First-principles data

We ran HSE06@PBE on a 2D form of As2Se3 (in-plane εxx = εyy = +1.6%) and found that its calculated min. direct gap is 2.497 eV.
We ran PET-OMAD-S (machine-learned potential) on Nb5As4 (space group I4/m) and found that its ΔHf is -0.65 eV/atom.
We ran PBE+D3(BJ) on Sb2Se2Te (space group R-3m, no. 166) (+2% biaxial strain in (0001), no Poisson relaxation) and found that its calculated min. direct gap is 0.183 eV.
We ran PBE+U on Ca5V2BiO10 (space group P1, no. 1) and found that its ΔHf is -2.86 eV/atom.
We ran PBE+D3 on BaSrAl7Ge (space group P4mm, no. 99) ((001) in-plane biaxial strain of +1%) and found that its DOS within ~0.2 eV of EF is 0.327 states/eV per atom.
We ran PBE on Zr3Ag (space group Pm-3m, no. 221) and found that its frequency of the lowest Γ-point optical mode (negative values denote imaginary frequencies) is 107.5 cm⁻¹.
When In2AlPAs2 (space group Imm2, no. 44) (sheared by +3% between the [010] and [001] axes) is calculated with optB86b-vdW, the calculated band gap Eg is 0.48 eV.
When Cd2SeTe (space group R3m) is calculated with PBE+D3(BJ), the speed of sound (shear waves, polycrystal) is 1.423 km/s and the ΘD (elastic) is 152.1 K.
We ran PBEsol on Cu2NiSn (space group Amm2, no. 38) and found that its distance from Cu to its farthest first-shell neighbor is 2.921 Å.
We ran PBE on LaY2ScO6 (space group Cm, no. 8) and found that its mean distance d_avg of the 6 nearest atoms from the Sc site is 2.212 Å.
We ran PBE on WZrSi2O8 (space group Pm) and found that its mean atomic volume is 10.1 Å3/atom.
When PbGe5C2 (space group P3m1, no. 156) is calculated with LDA (remark: doubtful: it includes the strain energy of another functional's geometry), the ΔHf is 0.62 eV/atom.
We ran PBEsol on InGa5Sc2N8 (space group P-42m, no. 111) (uniaxial strain ε = +2% along [001]) and found that its mean atomic volume is 12.6 Å3/atom.
We ran PBE+D3(BJ) on TaSe2 (space group P63/mmc, no. 194) ((0001) in-plane biaxial strain of +1.5%) (remark: without LO-TO splitting) and found that its maximum zone-center phonon frequency (no LO-TO splitting) is 255 cm⁻¹.
When CaF2 (space group Fm-3m, no. 225) is calculated with PBE+D3(BJ), the mean atomic volume is 13.6 Å3/atom. Experiment gives it a volume of 13.59 Å³/atom (diffraction).
We ran r2SCAN+rVV10 on Ge2Sb2O5 (space group P-3m1) and found that its mean atomic volume is 14.4 Å3/atom.
When ordered TiSe1.25Te0.75 (space group Pm, no. 6) is calculated with PBEsol (remark: doubtful: it includes the strain energy of another functional's geometry), the ΔHf is -0.87 eV/atom.
When a 2D form of Sn2GeZnO4 is calculated with r2SCAN (remark: doubtful), the ionisation energy is 5.11 eV.
When TaCuBr2F (space group P2/m, no. 10) (cell parameters taken from VCuBr2F) is calculated with r2SCAN (remark: doubtful: a missing or small moment may come from starting with too little spin, or none), the DOS within ~0.2 eV of EF is 0.873 states/eV per atom.
When Cs2Tl2BrCl5 (space group I4mm, no. 107) is calculated with PBEsol, the a is 7.815 Å, the c is 11.31 Å, the D_calc is 4.478 g/cm3, the average nearest-neighbour interatomic distance is 2.873 Å, the shortest bond length from Tl to its first coordination sphere is 2.608 Å and the distance from Tl to its farthest first-shell neighbor is 3.078 Å.
When CaMn2Sb2 (space group P-3m1, no. 164) ((0001) in-plane biaxial strain of -0.8%) is calculated with PBEsol, the a is 4.321 Å, the c is 7.421 Å, the D_calc is 5.445 g/cm3, the average nearest-neighbour interatomic distance is 2.701 Å, the shortest bond length from Sb to its first coordination sphere is 2.590 Å and the distance from Sb to its farthest first-shell neighbor is 2.687 Å. Experimentally, unstrained CaMn2Sb2 (P-3m1) has a = 4.536, c = 7.493 Å (single crystal, single-crystal XRD).
When IrPt2PdSi4 (space group Pm, no. 6) (uniaxial strain ε = -1.5% along [001]) is calculated with PBE, the mean atomic volume is 15.0 Å3/atom.
When NaBiS2 (space group R-3m, no. 166) is calculated with r2SCAN (remark: doubtful), the harmonic mean of the directional hole effective masses is 0.853 m₀.
When PbSi5Ge6 (space group Cm, no. 8) is calculated with PBE, the D_calc is 4.623 g/cm3, the average nearest-neighbour interatomic distance is 2.439 Å, the a is 13.41 Å, the lattice constant b is 4.036 Å, the c is 11.50 Å and the angle between the a and c axes of the conventional cell is 115.3 degrees.
When ScInGa2O6 (space group R3) is calculated with PBEsol, the static dielectric constant is 16.4.
We ran PBEsol on a sheet of HfZrSn2Se8 and found that its a is 7.476 Å, its lattice constant b is 13.26 Å, its average nearest-neighbour interatomic distance is 2.675 Å, its z_max − z_min of the atomic positions is 3.177 Å, its shortest bond length from Hf to its first coordination sphere is 2.656 Å and its distance from Hf to its farthest first-shell neighbor is 2.696 Å.
We ran rev-vdW-DF2 on ZnSn2O3 (space group P4/nmm, no. 129) and found that its D_calc is 5.608 g/cm3, its average nearest-neighbour interatomic distance is 2.174 Å, its a is 3.905 Å, its c is 13.63 Å and its mean distance d_avg of the 4 nearest atoms from the Zn site is 2.004 Å.
When 1T-PtSe2 (space group P-3m1, no. 164) ((0001) in-plane biaxial strain of -1%) is calculated with PBE+D3(BJ), the DOS within ~0.2 eV of EF is 0.246 states/eV per atom, the avg. Fermi velocity vF is 4.700 10⁵ m/s, the E_strained − E_unstrained is 2.489 meV/atom and the half-trace of the in-plane stress tensor (compression negative) is -1.941 GPa.
We ran LDA on cubic perovskite CdTiO3 (remark: doubtful: it includes the strain energy of another functional's geometry) and found that its ΔHf is -2.34 eV/atom. Measurements on CdTiO3 (hexagonal, R-3) find a formation enthalpy of -1186.6 kJ/mol (298 K).
When In2Ga3AlP6 (space group Cm) is calculated with mBJ, the electron effective mass is 0.27 m₀.
We ran PBEsol on Rb2KVF6 (space group Fm-3m, no. 225) (uniaxial strain ε = -1.2% along [111]) and found that its a is 8.838 Å, its D_calc is 3.608 g/cm3, its average nearest-neighbour interatomic distance is 2.220 Å, its shortest bond length from Rb to its first coordination sphere is 3.085 Å, its distance from Rb to its farthest first-shell neighbor is 3.155 Å and its average transverse strain is 0.490 %. As measured, unstrained Rb2KVF6 (elpasolite, Fm-3m) has a = 8.855 Å (powder diffraction) and a density of 3.59 g/cm³ (powder).
We ran LDA on Na3AsS3 (space group R3c, no. 161) and found that its electron effective mass is 0.95 m₀.